First-principles data

AsGaInSb (No. 156), (112̄0) slab, 8.7 Å film
functional: revPBE
ionization potential: 4.8 eV

MoPt2-type Pt₂V, (001) slab, 4.2 Å film
functional: rev-vdW-DF2
surface energy: 2.7 J/m2

N₄NbSc₂Ta (No. 187)
functional: DFT (PBE)
volume: 11 Å³/atom

Al₅As₄P (No. 44), (100) slab, 8.0 Å film
functional: DFT (r2SCAN)
ionization potential: 5.7 eV

ferroelectric LiTaO3 (R3c), (11-20) surface, 5.1 Å film
functional: DFT (PBEsol)
ionization potential: 6.3 eV

marcasite FeTe₂ (No. 58), (110) slab, 11.9 Å film
functional: MACE-MPA-0 (machine-learned potential)
surface energy: 0.5 J/m2

NbSe₂ (No. 194), nanosheet, 3 layers
functional: PBE+D3(BJ)
cleavage energy: 0.6 J/m2

Ge₃Pb (No. 186), In(Pb), 1 in 8
functional: DFT (PBE)
remark: doubtful
density of states within about 0.4 eV of the Fermi level: 0.146 states/eV per atom

orthorhombic SeSn (No. 62), nanosheet, 3 layers
functional: HSE06@PBE
ionization potential: 4.6 eV
observed: SeSn (orthorhombic (GeS-type, Pnma)): ionisation energy 4.92 eV ((100) face, XPS secondary cut-off)

GeNi₈Si₃ (No. 6), Ti(Ni) (site 5 of 8), 1 in 16
functional: r2SCAN+rVV10
density of states within about 0.4 eV of the Fermi level: 0.510 states/eV per atom

antifluorite Li₂Se (No. 225), I(Se), 1 in 16
functional: r2SCAN+D4
substitution energy: 2.5 eV

HfTa (R-3m), (11-20) surface, 9.1 Å film
functional: DFT (PBEsol)
density of states within about 0.2 eV of the Fermi level: 1.310 states/eV per atom

Mg₅O₆Zn (No. 38), neutral v(Mg) (site 2 of 5), 48-atom cell, from the pure elements
functional: DFT (r2SCAN)
remark: doubtful: it includes the strain energy of another functional's geometry
formation energy: 8.8 eV

Pb₃S₄SeSn₂ (No. 160), (112̄0) slab, 8.5 Å film
functional: DFT (PBE)
mean distance to the nearest neighbour: 2.714 Å
distance between the film's outermost nuclei: 6.675 Å
shortest distance between two atoms: 2.626 Å

Mg₄N₄Ti (No. 215), C(N), 25% C
functional: DFT (PBE)
lattice constant a: 4.913 Å
mean distance from the doped site to its 5 nearest neighbours: 2.237 Å
change in volume per atom: 4.156 %

Nb, (110) film, about 12 Å thick, with Ag for the outermost Nb
functional: WC
density of states within about 0.2 eV of the Fermi level: 0.968 states/eV per atom

Ca₂N (No. 166), (112̄0) slab, 7.1 Å film
functional: WC
remark: doubtful: it includes the strain energy of another functional's geometry
surface energy: 1.0 J/m2

As₂Ga₅P₃ (No. 160)
functional: r2SCAN+D4
electron effective mass: 0.09 m_e

Co₂NiSi₆ (No. 164), Fe(Co), 25% Fe
functional: DFT (PBE)
lattice constant a: 3.796 Å
lattice constant c: 9.349 Å
mean distance from the doped site to its 8 nearest neighbours: 2.320 Å
change in volume per atom: 0.273 %

MgNbO₆Ta (No. 113), (101) slab, 8.4 Å film
functional: DFT (LDA)
remark: doubtful: it includes the strain energy of another functional's geometry
surface energy: 1.4 J/m2

CNTi₂ (No. 166), (112̄0) slab, 9.1 Å film
functional: DFT (PBEsol)
density of states within about 0.2 eV of the Fermi level: 0.468 states/eV per atom

Sr, (10-10) film, about 7 Å thick, with Ca for the outermost Sr
functional: DFT (PBEsol)
remark: doubtful
density of states within about 0.2 eV of the Fermi level: 1.184 states/eV per atom

MoP (P-6m2)
functional: SevenNet-0 (machine-learned potential)
volume: 15 Å³/atom
observed: volume 14.35 Å³/atom (diffraction)

HfTa2O6 (P-3m1), (10-10) surface, 9.4 Å film
functional: DFT (PBE)
density of states within about 0.2 eV of the Fermi level: 0.425 states/eV per atom

GePt₂Si (No. 31), (100) slab, 9.1 Å film
functional: PW91
remark: doubtful: it includes the strain energy of another functional's geometry
surface energy: 1.3 J/m2

Pt, (111) slab, 6.9 Å film
functional: MEAM (force field)
surface energy: 1.7 J/m2
observed: Pt (Fm-3m): mean surface energy 2.28 J/m² (solid at melting point)

cubic CdF₃Rb (No. 221), Sr(Rb), 1 in 8
functional: DFT (r2SCAN)
lattice constant a: 4.437 Å
mean distance from the doped site to its 12 nearest neighbours: 2.862 Å
change in volume per atom: 0.579 %

BeO₂Zn (No. 122), Al(Zn), 1 in 8
functional: RPBE
remark: doubtful: it includes the strain energy of another functional's geometry
substitution energy: -1.2 eV

gamma-InSe (R3m), sheet, 2 layers
functional: r2SCAN+rVV10
calculated smallest direct gap: 1.472 eV
observed: bulk InSe (rhombohedral, R3m): smallest direct gap 1.35 eV

GeSiO4 (P21), (100) surface, 4.3 Å film
functional: SevenNet-l3i5+D3(BJ) (machine-learned potential)
surface energy: 0.6 J/m2

zinc-blende BeTe, (110) slab, 7.9 Å film
functional: hybrid DFT (HSE06)
calculated band gap: 2.5 eV
observed: bulk BeTe (zincblende, F-43m): band gap 2.7 eV

MoSeTe₃W (No. 156), neutral v(Te) (site 1 of 3), 24-atom cell, from the pure elements
functional: rev-vdW-DF2
formation energy: 2.6 eV